Compound; Symmetry; Case; Method; Remark; Result; expt.
Er3Ag3Ga8; #71; -; DFT (r2SCAN); -; bulk modulus 92 GPa; -
Ba2YCu4O8; Cmmm; -; DFT (r2SCAN); -; volume 13 Å³ per atom; volume 13.47 Å³/atom (diffraction)
ZrFe6Ge6; #191; -; DFT (r2SCAN); -; energy of formation -0.2 eV per atom; -
EuPdHg2; Cmcm; -; r2SCAN+U; -; "energy of the trivalent state above the divalent one 1.09 eV per ion; shrinkage in volume from the divalent to the trivalent state 5.8 %"; -
ZrFeAl; #38; -; DFT (r2SCAN); -; bulk modulus 123 GPa; -
TlGaSe2; #140; -; HSE06 with spin-orbit coupling; -; computed band gap 0.7 eV; TlGaSe2 (C2/c): band gap 1.93 eV
BaAl2As2O7; #155; -; diffusion Monte Carlo on cohesion (with LDA's fixed nodes, against r2SCAN); -; correction by diffusion Monte Carlo to the cohesive energy 0.00 eV per atom; -
BaInPb; #62; -; DFT (r2SCAN); -; energy of formation -0.6 eV per atom; -
CuCr2S4; #227; -; DFT (r2SCAN); -; bulk modulus 97 GPa; -
CsLi2(OH)3; #11; -; DFT (r2SCAN); -; energy of formation -1.6 eV per atom; -
Hf2MoO6; #60; -; hybrid DFT (HSE06); -; net moment 0.2 μB per atom; -
Ba2WO5; #1; -; an optimally tuned hybrid with spin-orbit coupling; -; computed band gap 5.4 eV; Ba2WO5 (Pnma): band gap 3.9 eV (powder, UV-vis diffuse reflectance)
MnFe4; #69; (100) surface; DFT (r2SCAN); -; work function 3.7 eV; -
Nd2(CN2)3; C2/m; -; DFT (r2SCAN); -; "density 4.35 g/cm³; energy above competing phases -302 meV/atom"; -
BaYAgSe3; #63; -; derived from the RPA on the volume (on r2SCAN's orbitals); -; density by the RPA 5.923 g/cm³; -
CuPdS2; #53; (010) surface; DFT (r2SCAN); -; surface energy 0.6 J/m²; -
CaY2BeO5; #33; (011) surface; DFT (r2SCAN); may be polar; surface energy 1.4 J/m²; -
CrMnSi2; #4; (101) surface; DFT (r2SCAN); -; work function 5.1 eV; -
simmonsite (Na2LiAlF6); -; -; DFT (r2SCAN); -; bulk modulus 66 GPa; -
K3Li3P2; #156; -; AFQMC on cohesion (against r2SCAN); -; correction by AFQMC to the cohesive energy 0.02 eV per atom; -
Hf2Fe3Si; P63/mmc; (11-21) surface; r2SCAN+rVV10; -; surface energy 2.9 J/m²; -
ScPdGa; #62; (100) surface; DFT (r2SCAN); -; surface energy 1.5 J/m²; -
Ca2Rh5B4; #69; (133) surface; DFT (r2SCAN); -; work function 3.9 eV; -
orthorhombic Co2Si; -; double counting: fixed, kelvin: 600; r2SCAN+DMFT at 600 K with a fixed double counting; -; magnetic ions' share of the states at the poorer edge of the gap by DMFT, taken as 0 if there is no gap or a wide band sets it 0.00 %; -
TiPN3; #15; NM calculation; DFT (r2SCAN); -; computed band gap 1.6 eV; -
BaSr4O5; #166; -; diffusion Monte Carlo on cohesion (with LDA's fixed nodes, against r2SCAN+rVV10); -; correction by diffusion Monte Carlo to the cohesive energy -0.29 eV per atom; -
chalcopyrite CuAlTe2; -; -; r2SCAN+rVV10; -; energy of formation -0.4 eV per atom; -
ZrSnTe; #129; -; DFT (r2SCAN); -; volume 25 Å³ per atom; -
Sm3Mn4Sn4; #71; -; DFT (r2SCAN); 4f moments left out; net moment 0.0 μB per atom; -
CeFe2H6; #65; (021) surface; DFT (r2SCAN); -; work function 3.6 eV; -
MgPtBi; #216; -; DFT (r2SCAN); with spin-orbit coupling; energy above competing phases 53 meV/atom; -
TiF3; C2/c; -; r2SCAN+U+rVV10; -; "shear modulus 28 GPa; Young's modulus 63 GPa"; -